First-principles data

Calculations on hexagonal WN (tungsten mononitride) (P6$_{3}$/mmc) with PW91 yield a cell volume per atom of 10 Å3/atom. Experiment gives WN (P-6m2) a volume of 10.23 Å³/atom (diffraction).
With DFT (PBE), we obtain for monoclinic RbLaHfZrO$_{6}$ (Cm) (superlattice with a 1 + 1 repeat) (remark: doubtful) an electron effective mass of 0.79 m₀.
Calculations on a sheet of PtSSe (two layers, parallel, Se over Se) with PBE+D3(BJ) yield an interlayer binding energy E$_{b}$ of the two sheets of 0.555 J/m^2.
Calculations on monoclinic ordered CdS$_{0.5}$Te$_{0.25}$Se$_{0.25}$ (Pm) (superlattice with a 2 + 2 repeat) with DFT (PBEsol) yield an average nearest-neighbor distance around Se (CN = 4) of 2.628 Å and an average nearest-neighbor distance around Te (CN = 4) of 2.762 Å.
Calculations on a nanosheet of CoCl$_{2}$ (cobalt chloride) with rev-vdW-DF2 yield a maximum spin magnetic moment on a single atom of 2.483 Bohr magnetons.
Calculations on a sheet of AsSbSe2Te (two layers, turned 180°, Se over Te) with PBE+D3(BJ) (remark: doubtful: the k-points may have missed a band edge, or a crossing of bands) yield an EA of 4.7 eV.
Calculations on rhombohedral ordered Sc$_{0.5}$In$_{0.5}$N (R$\bar{3}$m) with DFT (PBE) yield an E$_{form}$ of -0.7 eV per atom.
With DFT (PBE), we obtain for orthorhombic TiTaSi$_{4}$ (F222) a cell volume per atom of 14 Å3/atom.
With DFT-LDA, we obtain for a sheet of GeBi2Te4 (remark: doubtful: it includes the strain energy of another functional's geometry) an E$_{form}$ of -0.1 eV per atom.
With PBE+D3(BJ), we obtain for a nanosheet of PtS$_{2}$ (platinum disulfide) (2L, θ = 180°, S atop S) an interlayer binding energy E$_{b}$ of the two sheets of 0.261 J/m^2.
Calculations on AuNiPdSn (P3m1) with DFT (PBEsol) yield an E$_{form}$ of -0.1 eV per atom.
Calculations on trigonal Zr$_{2}$CN (P$\bar{3}$m1) (superlattice with a 3 + 3 repeat) with PET-OMAD-S (machine-learned potential) yield a cell volume per atom of 12 Å3/atom.
With r²SCAN+D3(BJ), we obtain for a nanosheet of ordered In$_{0.5}$Ga$_{0.5}$Se$_{0.5}$Te$_{0.5}$ (2L, θ = 180°, Te atop Se) (remark: doubtful) an EA of 4.4 eV.
Calculations on ferroelectric lithium tantalate with DFT (PBE) yield a density of 7.225 g/cm³, a nearest-neighbor distance averaged over all atoms of 1.956 Å, an a-axis lattice constant of 5.193 Å, a c-axis length of 13.93 Å and an average nearest-neighbor distance around Ta (CN = 3) of 1.929 Å. As measured, it has a density of 7.45 g/cm³ (trigonal, single crystal, 298 K) and a = 5.154, c = 13.784 Å (298 K, melt Ta/Li ratio 1.000).
Calculations on a nanosheet of TaS$_{2}$ (tantalum disulfide) with r²SCAN+D3(BJ) yield a density of states within about 0.2 eV of the Fermi energy of 0.509 states/eV per atom.
Calculations on PtPdTe2Se2 (P2/m) (1 + 1 superlattice) with rSCAN yield a calculated E$_{gap}$ of 0.0 eV.
With DFT (PBEsol), we obtain for Ta2SnSiC4 (P3m1) (2 + 2 superlattice) a density of 8.511 g/cm³, a nearest-neighbor distance averaged over all atoms of 2.031 Å, an a-axis lattice constant of 3.329 Å, a c-axis length of 22.64 Å, an average nearest-neighbor distance around Si (CN = 4) of 1.967 Å and an average nearest-neighbor distance around Sn (CN = 4) of 2.157 Å.
Calculations on a nanosheet of MnBi$_{2}$Te$_{4}$ (2L, θ = 180°, Te atop Te) with r²SCAN+rVV10 yield an ionization energy of 4.9 eV.
With MS2, we obtain for GaBIn2P4 (P-4m2) (1 + 1 superlattice) (remark: doubtful) an electron effective mass of 0.26 m₀.
With DFT (r2SCAN), we obtain for monoclinic ordered Hf$_{0.5}$Zr$_{0.5}$STe (Pm) a density of states within about 0.4 eV of the Fermi energy of 0.130 states/eV per atom.
With LAK, we obtain for orthorhombic LaYRh$_{2}$As$_{2}$ (Pmm2) (superlattice with a 2 + 2 repeat) a calculated E$_{gap}$ of 0.0 eV.
Calculations on CsAuO (Cmcm) with DFT (r2SCAN) yield an a-axis lattice constant of 5.834 Å, a unit-cell edge length b of 10.68 Å, a c-axis length of 5.931 Å, a density of 6.214 g/cm³, a nearest-neighbor distance averaged over all atoms of 2.346 Å and an average nearest-neighbor distance around Au (CN = 2) of 2.024 Å. When CsAuO (tetragonal, KAgO type, I-4) is measured, the density is 7.21 g/cm³ (X-ray).
With PBE+D3(BJ), we obtain for a nanosheet of InSbTe$_{3}$ (bilayer, 0° twist, Te over deeper-lying Te) (remark: doubtful) an ionization energy of 4.5 eV.
With DFT (PBEsol), we obtain for rhombohedral ordered NbMo$_{1.5}$W$_{1.5}$ (R$\bar{3}$m) (superlattice with a 1 + 1 repeat) a cell volume per atom of 16 Å3/atom.